{"formula": "LaCu2P2", "sg": "P-3m1", "xc": "r2SCAN", "Bader volume averaged over La sites [Å^3]": 20.9, "Bader volume averaged over Cu sites [Å^3]": 13.7, "Bader volume averaged over P sites [Å^3]": 21.9}
{"formula": "hexagonal Ga5Mn6", "sg": "P63/mmc", "xc": "r2SCAN", "enthalpy of formation [eV per atom]": -0.2}
{"formula": "Co-1212 (CoCu2O7Sr2Y)", "xc": "r2SCAN+U", "atomic volume [Å^3/atom]": 13, "experiment": "volume 12.93 Å³/atom (diffraction)"}
{"formula": "orthorhombic AuBa2Zn3", "sg": "Fmmm", "xc": "r2SCAN", "DOS at E_F [per eV per atom]": 0.56}
{"formula": "orthorhombic MnO4U", "sg": "Imma", "xc": "r2SCAN+U", "magnetic moment at the Mn site [μB]": 4.12, "magnetic moment at the U site [μB]": 0.19, "experiment": "ordered moment 4.88 μB (orthorhombic, for Mn, 4.2 K)"}
{"formula": "monoclinic B2La5N4O2", "sg": "C2/m", "xc": "r2SCAN", "elastic constant C46 [GPa]": 2.8}
{"formula": "triclinic Fe6LaMo6O36Sr11", "sg": "P1", "xc": "r2SCAN+U", "zz component of the La electric-field-gradient tensor in its principal axis system [×10²¹ V/m²]": 6.81, "EFG asymmetry parameter η at the La site": 0.55, "absolute value of the nuclear quadrupole coupling constant of lanthanum [MHz]": 33.9, "frequency of the uppermost La NQR line [MHz]": 7.04}
{"formula": "monoclinic Br8In2NpPb", "sg": "P2/m", "xc": "r2SCAN+rVV10", "magnitude of the spin contribution to the neptunium magnetic moment in the presence of SOC [μB]": 2.87}
{"formula": "monoclinic Ga2In4Sr3", "sg": "C2/m", "xc": "r2SCAN", "calculated bandgap energy [eV]": 0.0}
{"formula": "Sc2Ag4In", "sg": "R-3m", "xc": "r2SCAN", "unscreened Drude ħω_p [eV]": 4.48, "lowest principal unscreened plasma frequency [eV]": 4.22, "energy of the lowest-lying plasmon [eV]": 10.45, "plasmonic figure of merit −ε′/ε″ at 633 nm": 0.04, "absorptance averaged over the solar spectrum in the opaque limit [%]": 43, "visible light transmission (VLT) through a 10 nm film [%]": 30}
{"formula": "NbVW", "sg": "Imma", "xc": "r2SCAN", "absolute value of the nuclear quadrupole coupling constant of vanadium [MHz]": 2.91, "frequency of the uppermost V NQR line [MHz]": 0.617, "zz component of the W electric-field-gradient tensor in its principal axis system [×10²¹ V/m²]": 5.74, "EFG asymmetry parameter η at the W site": 0.87}
{"formula": "trigonal Mg3YZn8", "sg": "P3m1", "xc": "r2SCAN", "DOS at E_F [per eV per atom]": 0.32}
{"formula": "Y2MgCBi", "sg": "P4/mmm", "xc": "r2SCAN", "DOS at E_F [per eV per atom]": 0.34}
{"formula": "tetragonal NbSn4Ta", "sg": "I4/mcm", "xc": "r2SCAN", "DOS at E_F with SOC [per eV per atom]": 0.43}
{"formula": "MgZn2WO6", "sg": "R3", "xc": "r2SCAN", "in-plane (ab) hole effective mass [m_e]": 1.9, "hole mass parallel to the c-axis [m_e]": 5.7}
{"formula": "monoclinic CaCl8Na2Pu", "sg": "P2/m", "xc": "HSE06", "calculated bandgap energy [eV]": 2.0}